When O$_{13}$Pb$_{4}$Sb$_{2}$Ti$_{2}$ (space group Imm2, no. 44) ((100) biaxial strain, ε$_{∥}$ = +1.5%, ε$_{⊥}$ = 0) is calculated with DFT (PBE), the average nearest-neighbor distance ⟨d$_{NN}$⟩ is 2.066 Å, the shortest Pb nearest-neighbour distance is 2.307 Å and the longest Pb bond length in the first coordination shell is 3.079 Å.

We ran DFT-LDA on Al$_{3}$Ga$_{2}$PSb$_{4}$ (space group R3m, no. 160) (-1% (0001) biaxial strain) and found that its E$_{strain}$ is 2.192 meV per atom and its average in-plane stress (tensile positive) is -1.348 GPa.

When Al$_{2}$Ga$_{2}$PSb$_{3}$ (space group Pm, no. 6) (+2.25% (001) biaxial strain) is calculated with MACE-MPA-0+D3(BJ) (machine-learned potential), the lowest zone-centre optic mode frequency (negative when imaginary) is 51.54 1/cm.

We ran PET-OMat-S (machine-learned potential) on Al2NP (space group P3m1) (+2.4% biaxial strain in the (0001) plane, other dimensions held) and found that its lowest zone-centre optic mode frequency (negative when imaginary) is 141.6 1/cm.

We ran DFT (PBE) on SnGeO4 (space group Cmmm) (remark: doubtful) and found that its average high-frequency dielectric constant is 4.905 and its orientationally averaged refractive index in the long-wavelength limit is 2.215.

When 3R-tantalum diselenide is calculated with PBE+D3(BJ), the density of states within about 0.2 eV of the Fermi energy is 0.784 states/eV per atom, the mean Fermi speed is 2.761 10⁵ m/s, the unscreened plasma energy averaged over polarisation directions is 2.932 eV, the Drude plasma frequency for light polarized in the basal plane is 3.469 eV, the (ρλ)_avg over directions is 16.88 10⁻¹⁶ Ω m² and the ρλ perpendicular to the c-axis is 11.84 10⁻¹⁶ Ω m². Experimentally, TaSe2 (P63/mmc) has a plasma energy of 0.746 eV (along c, from the spectral weight below 2,000 cm⁻¹, by infrared reflectivity, on a single crystal) and a plasma energy of 0.746 eV (single crystal, along c, polarised reflectivity).

When Ti4ZnSnN2 (space group P-6m2) (+1% biaxial strain in the (0001) plane) is calculated with DFT-LDA, the computed E$_{gap}$ is 0.00 eV.

We ran DFT (PBE) on As$_{2}$In$_{3}$Sb (space group Imm2, no. 44) (uniaxial strain ε = -1% along [100]) and found that its computed E$_{gap}$ is 0.00 eV.

We ran DFT (PBE) on AlGaP$_{2}$ (space group P-4m2, no. 115) (in the GaAlAs$_{2}$ lattice) and found that its G$_{VRH}$ is 42.86 GPa, its modulus of elasticity (Hill average) is 96.61 GPa, its elastic constant C$_{11}$ is 105.3 GPa, its elastic constant C$_{12}$ is 3.52 GPa and its elastic constant C$_{13}$ is 20.82 GPa.

We ran r²SCAN+D3(BJ)-ATM+SOC on In2BiBr (space group Imm2) and found that its density of states within about 0.2 eV of the Fermi energy is 0.273 states/eV per atom and its mean Fermi speed is 6.794 10⁵ m/s.

When As$_{4}$BGa$_{2}$In (space group P3m1, no. 156) is calculated with DFT (PBE), the mean atomic volume is 22.8 Å³/atom.

When AlInN$_{8}$Sc$_{6}$ (space group Pmmm, no. 47) is calculated with DFT (PBE), the computed lowest direct bandgap is 0.521 eV.

We ran DFT (PBE) on La2AlLuO6 (space group P3m1) and found that its reciprocal of the direction-averaged inverse hole effective mass is 2.529 mₑ.

When Cr$_{4}$N$_{5}$Nb (space group Immm, no. 71) is calculated with PET-OMat-S (machine-learned potential) (remark: without LO-TO splitting), the highest-frequency Γ mode without LO–TO splitting is 583 1/cm.

We ran DFT (PBE) on Ni (space group Fm-3m) and found that its mean atomic volume is 10.9 Å³/atom. Measurements on it find a volume of 10.94 Å³/atom (293 K, diffraction).

When Sc3PbC (space group Pm-3m) is calculated with PW91, the density of states within about 0.2 eV of the Fermi energy is 0.523 states/eV per atom.

We ran DFT (PBE) on cubic tantalum nitride and found that its density of states within about 0.2 eV of the Fermi energy is 0.422 states/eV per atom.

We ran r2SCAN meta-GGA on germanium-I and found that its mean atomic volume is 22.9 Å³/atom. Experimentally, it has a volume of 22.64 Å³/atom (298 K, diffraction).

We ran DFT (PBEsol) on Hf$_{3}$N$_{4}$Nb (space group Cmmm, no. 65) and found that its lowest zone-centre optic mode frequency (negative when imaginary) is 98.55 1/cm.

When niobium arsenide (space group Fm-3m, no. 225) is calculated with DFT (PBE), the mean atomic volume is 18.3 Å³/atom. In the lab, NbAs (I41md) shows a volume of 17.39 Å³/atom (diffraction).

When sodium manganese dioxide (space group P-1, no. 2) is calculated with HSE03, the net magnetic moment μ is 0.00 μB per atom.

We ran DFT (PBEsol) on Co$_{3}$Fe$_{3}$Pd (space group R3, no. 146) and found that its mass density is 9.315 g cm⁻³, its average nearest-neighbor distance ⟨d$_{NN}$⟩ is 2.456 Å, its unit-cell edge length a is 6.686 Å, its lattice parameter c is 6.227 Å and its average of the 12 shortest interatomic distances from the Fe site is 2.534 Å.

When PbSi (space group F-43m, no. 216) is calculated with SevenNet-l3i5 (machine-learned potential), the bulk elastic modulus is 60 GPa.

When AgB$_{2}$C$_{2}$In (space group P-3m1, no. 164) is calculated with rev-vdW-DF2, the mean atomic volume is 11.2 Å³/atom.

We ran DFT (PBEsol) on C$_{2}$Cd$_{2}$W (space group Imm2, no. 44) (remark: doubtful) and found that its density of states within about 0.2 eV of the Fermi energy is 0.189 states/eV per atom.

When GeSSe (space group P3m1, no. 156) is calculated with r²SCAN+D3(BJ)-ATM, the lowest zone-centre optic mode frequency (negative when imaginary) is 149.5 1/cm.

We ran DFT-LDA on AgNaO (space group P-42m, no. 111) (in the InAgO lattice) and found that its computed E$_{gap}$ is 0.50 eV.

We ran DFT (PBE) on BInN$_{8}$Sc$_{2}$Y$_{4}$ (space group Pm, no. 6) and found that its average of the 6 shortest interatomic distances from the B site is 2.473 Å.

We ran MACE-MPA-0 (machine-learned potential) on Al$_{2}$Th (space group P6/mmm, no. 191) and found that its lowest zone-centre optic mode frequency (negative when imaginary) is 142.6 1/cm.

We ran r2SCAN meta-GGA on Pb4SSeTe2 (space group Pm) and found that its formation energy from the elements is -0.52 eV per atom.

When Cu$_{2}$TaZr (space group P4mm, no. 99) (at 2 GPa) is calculated with DFT (PBEsol), the density of states within about 0.4 eV of the Fermi energy is 0.874 states/eV per atom.

When strontium digallide (space group P6/mmm, no. 191) is calculated with PET-MAD-S 1.6 (machine-learned potential), the G$_{VRH}$ is 34.73 GPa, the modulus of elasticity (Hill average) is 83.43 GPa, the elastic constant C$_{11}$ is 111.1 GPa, the elastic constant C$_{12}$ is 18.95 GPa, the elastic constant C$_{13}$ is 24.26 GPa and the elastic constant C$_{33}$ is 69.31 GPa.